Calculated properties

Task: estimate the PBEsol result for Al substituting for Si (next to 3 Ge, 5 Mo and 2 Si) in Mo3GeSi5 [Fmm2] (1 in 15).
Answer: density of states within about 0.4 eV of the Fermi level 0.215 states/eV per atom

Task: estimate the RPBE result for the (100) surface of ordered LiBiSe1.5S0.5 [Imm2, No. 44] (8.4 Å slab).
Answer: theoretical smallest direct gap 0.748 eV

Task: estimate the PW91 result for the (10-10) surface of w-BN [P63mc] (4.4 Å film).
Answer: electron affinity 1.26 eV
When BN (cubic, F-43m) is measured, the electron affinity is -0.3 eV.

Q: What does WC give for the (100) surface of InAl2Sb3 [I-4m2, No. 119] (11.1 Å slab)?
A: The theoretical smallest direct gap is 0.893 eV.

Q: What does PBE+D3(BJ) give for a (010) film of Ba2GeSi (about 8 Å thick (on the ordered crystal's own axes))?
A: The work function is 3.05 eV.

Q: What does PBEsol give for GaAl2 [C2/m, No. 12]?
A: The lattice constant a is 14.74 Å, the lattice constant b is 2.936 Å and the lattice constant c is 4.845 Å.

Q: What does PBE give for the (100) surface of BaFeCoAs2 [I-4m2, No. 119] (3.9 Å slab) (remark: doubtful)?
A: The mean distance to the nearest neighbour is 2.509 Å, the distance between the film's outermost nuclei is 3.253 Å and the shortest distance between two atoms is 2.290 Å.

Task: estimate the PBE result for the (010) surface of AgCuAl2 [Cm] (8.9 Å film) (remark: doubtful).
Answer: density of states within about 0.2 eV of the Fermi level 0.303 states/eV per atom

Task: estimate the LDA result for neutral antisite Se on the Cd sublattice (SeCd) in zinc-blende CdSe (supercell size: 32 atoms, chemical potential limit: Se-rich).
Answer: defect formation energy 1.49 eV

Q: What does PBE give for the (11-20) surface of hexagonal diamond Si [P63/mmc] (5.7 Å film, hydrogen-capped) (remark: doubtful: it includes the strain energy of another functional's geometry)?
A: The surface energy relative to the bulk and H2 molecules is 0.156 J/m².

Task: estimate the PBE result for the (110) surface of rock-salt PbSe (6.6 Å slab).
Answer: work function 4.41 eV

Q: What does LAK give for Br substituting for I in CdI2-type MgI2 [P-3m1] (1 in 18)?
A: The theoretical widest gap near the Fermi level is 4.319 eV and the theoretical gap between filled and empty levels is 4.319 eV.

Task: estimate the SevenNet-0 (machine-learned potential) result for PdNiGe2 [Pmn21] (remark: without LO-TO splitting).
Answer: top optical phonon 229 cm-1

Task: estimate the PBE result for the (001) surface of C49 HfSi2 (7.3 Å slab).
Answer: work function 4.42 eV
In the lab, HfSi2 (Cmcm) shows a work function of 4.51 eV (298 K).

Task: estimate the Stillinger-Weber (force field) result for the (010) surface of Cd2ZnSSe2 [Cm, No. 8] (8.4 Å slab).
Answer: surface energy 0.87 J/m2

Task: estimate the PET-OMAD-S (machine-learned potential) result for the (11-20) surface of LiCaAlF6 [P312, No. 149] (7.5 Å slab).
Answer: surface energy 0.73 J/m2

Task: estimate the r2SCAN+SOC result for the (001) surface of IrSn4 [Ccce, No. 68] (6.3 Å slab).
Answer: work function 4.28 eV

Q: What does PET-MAD-S 1.6 (machine-learned potential) give for Sn3GeSi4C8 [R3m]?
A: The bulk modulus is 181 GPa.

Q: What does HSE06@PBE give for the (100) surface of alpha-cristobalite SiO2 [P43212, No. 96] (10.1 Å slab)?
A: The theoretical smallest direct gap is 4.252 eV.
Experiment gives bulk SiO2 (P42/mnm) an optical gap of 8.75 eV (single crystal, 290 K, optical absorption threshold).

Q: What does r2SCAN+D3(BJ) give for ordered GaTe0.25S0.25Se0.5 [P3m1, No. 156]?
A: The volume is 25.2 Å³/atom.

Q: What does r²SCAN give for the (100) surface of Pd2TeSe3 [P21] (6.1 Å film) (remark: doubtful: it includes the strain energy of another functional's geometry)?
A: The surface energy is 0.27 J/m2.

Task: estimate the PBEsol result for neutral antisite S on the Li sublattice (SLi) in LiAlS2 [P3m1, No. 156] (36-atom supercell) (remark: doubtful: the moment doesn't fit the electron count, so bands are partly filled on this k-mesh).
Answer: net spin moment of the cell 0.750 μB and largest spin moment on one atom 0.022 μB

Task: estimate the HSE06@PBE result for the (100) surface of ordered ZnSe0.5Te0.25S0.25 [I-42m, No. 121] (8.5 Å slab).
Answer: ionization energy 4.97 eV

Q: What does PBE0@PBE give for Sb2Se3 [Pnma, No. 62]?
A: The theoretical smallest direct gap is 1.877 eV.
Experimentally, Sb2Se3 (Pnma) has a smallest direct gap of 1.17 eV (orthorhombic, 298 K).